Calculated properties

CdZrN2 [R-3m] by DFT-PBE (remark: without LO-TO splitting) → top optical phonon 567 cm-1
PdGeAs [F-43m, cubic] by DFT-PBE (remark: without LO-TO splitting) → top optical phonon 160 cm-1
cubic SrF2 [Fm-3m] by DFT (LDA) (remark: without LO-TO splitting) → top optical phonon 301 cm-1; vs experiment: highest zone-centre phonon = 383 cm⁻¹ (fluorite, 300 K)
Y<sub>2</sub>InGaO<sub>6</sub> [P-6m2, hexagonal] by MACE-MPA-0 (machine-learned potential) (remark: without LO-TO splitting) → top optical phonon 689 cm-1
Zr<sub>3</sub>Si<sub>5</sub>C<sub>4</sub>Ge<sub>4</sub> [Pm, monoclinic] by PET-OMAD-S (machine-learned potential) (remark: without LO-TO splitting) → top optical phonon 909 cm-1
CrSi<sub>2</sub> [Fm-3m, cubic] by PW91 (remark: without LO-TO splitting) → top optical phonon 307 cm-1; vs experiment: CrSi2 (P6422): highest zone-centre phonon = 456 cm⁻¹ (single crystal, 295 K, circularly polarised Raman)
Co<sub>2</sub>Pt<sub>2</sub>SiGe [P-6m2, hexagonal] by PET-OMat-S (machine-learned potential) (remark: without LO-TO splitting) → top optical phonon 323 cm-1
Ge<sub>3</sub>N<sub>2</sub>O<sub>3</sub> [Cmc2<sub>1</sub>, orthorhombic] by MACE-MPA-0 (machine-learned potential) (remark: without LO-TO splitting) → top optical phonon 857 cm-1
rutile NiF<sub>2</sub> by MACE-MPA-0 (machine-learned potential) (remark: without LO-TO splitting) → top optical phonon 469 cm-1
CdZnSeTe [Pmm2, orthorhombic], under biaxial strain of +2% in the (001) plane by rev-vdW-DF2 (remark: without LO-TO splitting) → top optical phonon 197 cm-1
GeF2 [Fm-3m] by DFT (LDA) (remark: without LO-TO splitting) → top optical phonon 270 cm-1
K2BrI [P4/mmm] by RPBE (remark: without LO-TO splitting) → top optical phonon 124 cm-1
AuScGa<sub>2</sub> [Fm-3m, cubic] by PET-MAD-S 1.6 (machine-learned potential) (remark: without LO-TO splitting) → top optical phonon 212 cm-1
NbW<sub>2</sub>RuO<sub>8</sub> [Cmmm, orthorhombic] by PET-OMat-S (machine-learned potential) (remark: doubtful: it relaxed to a cell whose proportions differ from the given one's by over 8%; without LO-TO splitting) → top optical phonon 696 cm-1
Cu2InGaO4 [P-3m1], +2.4% uniaxial strain along [1-100] by MACE-MPA-0 (machine-learned potential) (remark: without LO-TO splitting) → top optical phonon 656 cm-1
Ag3Cl2Br [P-6m2] by DFT-PBE (remark: without LO-TO splitting) → top optical phonon 190 cm-1
Na<sub>6</sub>MnO<sub>4</sub> [P6<sub>3</sub>mc, hexagonal] by PET-OMat-S (machine-learned potential) (remark: without LO-TO splitting) → top optical phonon 498 cm-1
NbWTe4 [P-6m2, #187] by rVV10 (remark: without LO-TO splitting) → top optical phonon 244 cm-1
RuCoSi4 [P4/mmm] by DFT-PBE (remark: without LO-TO splitting) → top optical phonon 370 cm-1
BaLuO2I [Cmcm], on the lattice of BaBiO2I by DFT-PBEsol (remark: without LO-TO splitting) → top optical phonon 585 cm-1
SiGe [P-3m1, trigonal] by DFT-r2SCAN (remark: without LO-TO splitting) → top optical phonon 490 cm-1; vs experiment: Si0.5Ge0.5 (diamond-type random alloy, Fd-3m): highest zone-centre phonon = 490 cm⁻¹ (film, 300 K, Raman scattering)
L12 TaIr<sub>3</sub>, +2.25% (001) biaxial strain, out-of-plane dimension fixed by CHGNet 0.3.0 (machine-learned potential) (remark: without LO-TO splitting) → top optical phonon 90 cm-1
NaFeN [P6<sub>3</sub>mc, hexagonal], under biaxial strain of -1% in the (10-10) plane by DFT-PBE (remark: without LO-TO splitting) → top optical phonon 677 cm-1
KNaGa2Te4 [I422] by DFT-r2SCAN (remark: without LO-TO splitting) → top optical phonon 228 cm-1
SrAl2ZrO6 [R32] by MACE-MPA-0 (machine-learned potential) (remark: without LO-TO splitting) → top optical phonon 766 cm-1
MgSn<sub>2</sub>ZnO<sub>4</sub> [P3m1, trigonal] by SevenNet-l3i5 (machine-learned potential) (remark: without LO-TO splitting) → top optical phonon 532 cm-1
Na<sub>2</sub>CrFeF<sub>6</sub> [C2/m, monoclinic] by DFT-PBE (remark: without LO-TO splitting) → top optical phonon 464 cm-1
LaSbIn<sub>2</sub>O<sub>6</sub> [R32, rhombohedral] by DFT-PBEsol (remark: without LO-TO splitting) → top optical phonon 617 cm-1
PdPtAsI [P3m1, trigonal] by SevenNet-0 (machine-learned potential) (remark: without LO-TO splitting) → top optical phonon 170 cm-1
PbCdSe2 [Cm] by PET-OMAD-S (machine-learned potential) (remark: without LO-TO splitting) → top optical phonon 157 cm-1
rutile SnO2 [P42/mnm], +1.6% uniaxial strain along [001] by DFT-PBEsol (remark: without LO-TO splitting) → top optical phonon 734 cm-1; vs experiment: unstrained SnO2 (rutile, P42/mnm): highest zone-centre phonon = 782 cm⁻¹ (single crystal, B2g)
ScInN<sub>2</sub> [R-3m, rhombohedral] by rev-vdW-DF2 (remark: without LO-TO splitting) → top optical phonon 575 cm-1